Sr2Sc2Si2PN5 (P1) by r2SCAN meta-GGA → E_f -1.4 eV/atom
orthorhombic ZnCu₂Y₂ (Immm, no. 71) by TPSS (remark: doubtful: it includes the strain energy of another functional's geometry) → E_f -0.3 eV/atom
trigonal Bi₂Mn₂Ba (P3̄m1, no. 164) by HSE06 hybrid DFT (remark: not the ground state) → E_f -0.5 eV/atom
Cu2HgSnTe4 (I-42m) by r2SCAN meta-GGA → E_f -0.2 eV/atom
cubic Ga₃TiPt₄Ge₄ (P4̄3m, no. 215) by r²SCAN+SOC → E_f -0.6 eV/atom
hexagonal PdYAs (P6̄m2, no. 187) by HSE06 hybrid DFT (remark: doubtful: it includes the strain energy of another functional's geometry) → E_f -1.4 eV/atom
HgO (R3m) by r2SCAN meta-GGA → E_f -0.2 eV/atom [experimental value: HgO (Pnma): formation enthalpy -90.79 kJ/mol (298 K)]
cubic GaCuLaSc (F4̄3m, no. 216) by DFT (PBEsol) → E_f -0.3 eV/atom
In2GaP2Sb (P3m1) by PET-OMat-S (machine-learned potential) → E_f -0.1 eV/atom
monoclinic AlCaSiO₄F (C2/c, no. 15) by DFT (PBEsol) → E_f -3.2 eV/atom [experimental value: formation enthalpy -2733 kJ/mol (298.15 K, thermodynamic retrieval using the calorimetric entropy)]
trigonal AlSbSiS (P3m1, no. 156) by GAM (remark: doubtful: it includes the strain energy of another functional's geometry) → E_f 0.0 eV/atom
Pd5Ge7 (I4mm) by SevenNet-l3i5 (machine-learned potential) → E_f -0.3 eV/atom
trigonal In₂Mg₂Se₃Te₂ (P3̄m1, no. 164) by rev-vdW-DF2 → E_f -0.7 eV/atom
orthorhombic BiAgS (Pnma, no. 62) by SCAN+rVV10 (remark: doubtful: it includes the strain energy of another functional's geometry) → E_f -0.1 eV/atom
hexagonal CuTi₃N (P6₃/mmc, no. 194) by r2SCAN meta-GGA → E_f -0.8 eV/atom
B3As2Sb (Imm2) by r2SCAN meta-GGA → E_f 0.1 eV/atom
triclinic BiPb₂Zn₂AsSb₂ (P1, no. 1) by SG4 → E_f 0.2 eV/atom
CdSn2Te2Se (C2) by PET-OMat-S (machine-learned potential) → E_f -0.3 eV/atom
orthorhombic MgCaSe₂ (Cmcm, no. 63) by HSE06 hybrid DFT → E_f -1.7 eV/atom
HfZrCTe (P63mc) by r²SCAN+SOC → E_f -1.0 eV/atom
monoclinic Nb₂Ag₄TlKS₈ (Pm, no. 6) by vdW-DF-C09 (remark: doubtful: it includes the strain energy of another functional's geometry) → E_f -0.8 eV/atom
orthorhombic ordered LaZn₂Al₀.₅Ga₁.₅ (C222, no. 21) by r2SCAN meta-GGA → E_f -0.5 eV/atom
cubic NiIr (Pm3̄m, no. 221) by HSE06 hybrid DFT (remark: doubtful: a missing or small moment may come from starting with too little spin, or none) → E_f 0.2 eV/atom
trigonal NbTiHf₂N₄ (P3m1, no. 156) by r2SCAN meta-GGA → E_f -1.7 eV/atom